Calculated properties

Ti₃V₃C₄Si₂ (space group P3m1, #156) was studied in hybrid DFT (HSE06), where its average DOS within approximately ±0.4 eV of the Fermi level equals 0.281 states/eV per atom.

BaLaZn₂Ge₂ (space group P3̄m1, #164) was studied in LAK, where its atomic volume equals 26.5 Å³/atom.

Within sX-LDA, Pt₂CuSi (space group P4/mmm, #123) (same cell size and shape as Rh₂CuSi) is found to have a computed band-gap energy of 0.00 eV.

Within HISS, SrMgZnAl2 (space group I-4m2) is found to have a computed band-gap energy of 0.00 eV.

Ni3AuSn2 (space group P6/mmm) was studied in SevenNet-l3i5 (machine-learned potential), where its atomic volume equals 17.2 Å³/atom.

Within DFT (r2SCAN), NaLi3ZrSe4 (space group P-43m) (remark: without LO-TO splitting) is found to have an ω_max(Γ) of 406 cm^-1.

ScAgTe₂ (space group P4̄2₁m, #113) was studied in hybrid DFT (HSE06), where its computed band-gap energy equals 1.02 eV.

Cd₂HfO₄ (space group C2/m, #12) ((001) in-plane biaxial strain of +0.75%) was studied in hybrid DFT (HSE06) (remark: without LO-TO splitting), where its ω_max(Γ) equals 691 cm^-1.

Within MVS, ordered Sn₀.₃₇₅Ge₀.₆₂₅ (space group P4̄m2, #115) ((110) in-plane biaxial strain of -1.5%) is found to have a computed band-gap energy of 0.50 eV.

Within PET-OMat-S (machine-learned potential), SrAlGaS₄ (space group I222, #23) is found to have a shear modulus (VRH average) of 20.88 GPa, an E_VRH of 52.42 GPa, a highest zone-center phonon frequency of the computed cell of 456.1 cm^-1, an enthalpy of mixing ΔH_mix from the I422 end members SrAl₂S₄ and SrGa₂S₄ of 0.553 meV atom⁻¹, a Voigt-Reuss-Hill Poisson ratio ν_VRH of 0.255 and a speed of sound (longitudinal, polycrystalline) of 4.548 km/s.

Within TASK, AuAlS₂ (space group Pccm, #49) is found to have a m_h* (harmonic average over directions) of 0.342 m_0.

Within DFT (LDA), InN (space group F-43m) (+2.4% uniaxial strain along [111]) is found to have an energy difference ΔE with respect to the unstrained lattice of 5.613 meV atom⁻¹ and a uniaxial stress (tension positive) of 5.174 GPa.

Within MACE-MPA-0 (machine-learned potential), In₂B₃As₄Sb (space group Cm, #8) is found to have a ΔH_f of 0.18 eV atom⁻¹.

Within HSEsol+SOC, BaSF (space group C2/m) is found to have an atomic volume of 22.0 Å³/atom. As measured, it has a volume of 22.68 Å³/atom (293 K, diffraction).

ScCd₃AlO₆ (space group R3m, #160) (8 GPa) was studied in MACE-MPA-0 (machine-learned potential), where its atomic volume equals 13.0 Å³/atom.

Within DFT (LDA), boron nitride (space group F4̄3m, #216) (+1% biaxial strain parallel to (111), zero out-of-plane strain) is found to have an energy difference ΔE with respect to the unstrained lattice of 3.916 meV atom⁻¹ and a half-trace of the in-plane stress tensor (compression negative) of 10.68 GPa.

Within WC, Pb₆S₅ (space group C2/m, #12) (+2% biaxial strain parallel to (001), zero out-of-plane strain) is found to have an average DOS within approximately ±0.4 eV of the Fermi level of 0.192 states/eV per atom.

Within hybrid DFT (HSE06), La₃PAs₂ (space group Immm, #71) (remark: doubtful: the gap is so narrow that the bands may be crossed or inverted) is found to have a computed band-gap energy of 0.02 eV.

Sr₂MgBi₂ (space group Cmc2₁, #36) was studied in DFT-PBEsol, where its frequency of the lowest Γ-point optical mode (negative values denote imaginary frequencies) equals 44.94 cm^-1, its mean phonon thermal conductivity κ_ph at a temperature of 300 K equals 1.158 W m⁻¹ K⁻¹ and its average lattice thermal conductivity of the isotopically pure crystal at room temperature equals 1.163 W m⁻¹ K⁻¹.

AgAuIn₄ (space group P4/mmm, #123) was studied in DFT (r2SCAN), where its ΔH_f equals -0.18 eV atom⁻¹.

Ga₃SbN₃As (space group P3m1, #156) was studied in MACE-MPA-0 (machine-learned potential) (remark: without LO-TO splitting), where its ω_max(Γ) equals 613 cm^-1.

Ni₂CuIn₃ (space group Cmmm, #65) was studied in DFT (r2SCAN), where its ΔH_f equals -0.18 eV atom⁻¹.

Within G0W0+BSE, LaYCN2O2 (space group P3m1) (at 15 GPa) (remark: doubtful) is found to have a binding energy of the first direct exciton of 0.743 eV and an index of refraction at 589 nm (excitons included) of 2.138.

Within DFT-PBEsol, V6IrAu (space group Pm-3) is found to have a ΔH_f of -0.30 eV atom⁻¹.

Within DFT-PBEsol, NaCa2InBr6 (space group R3) is found to have an atomic volume of 32.3 Å³/atom.

Within AM05, Pd3MgIn2 (space group P-3m1) is found to have an average DOS within approximately ±0.4 eV of the Fermi level of 0.354 states/eV per atom and an enthalpy of mixing ΔH_mix from the Pm3̄m end members PdIn and PdMg of -47.58 meV atom⁻¹.

SrMg2H6 (space group P4/mmm) was studied in MACE-MPA-0 (machine-learned potential), where its shear modulus (VRH average) equals 25.32 GPa, its E_VRH equals 62.72 GPa, its C11 equals 73.69 GPa, its C12 equals 8.70 GPa, its C13 equals 29.94 GPa and its C33 equals 82.35 GPa.

Within GAM, HgWN₂ (space group P6₃/mmc, #194) is found to have a ΔH_f of 0.69 eV atom⁻¹.

CuC2N2Se2 (space group P-1) (on the lattice of CuC2N2S2) was studied in LDA+U, where its largest single-site spin moment (m_max) equals 0.434 Bohr magnetons.

Within TASK, TiSnS₂Se₂ (space group P1, #1) is found to have an average DOS within approximately ±0.4 eV of the Fermi level of 0.117 states/eV per atom.

TaTi₂W₃ (space group P4/mmm, #123) was studied in TPSS, where its ΔH_f equals 0.03 eV atom⁻¹.

Within DFT-PBEsol, La2Ni2AlSi (space group P4mm) is found to have a computed band-gap energy of 0.00 eV.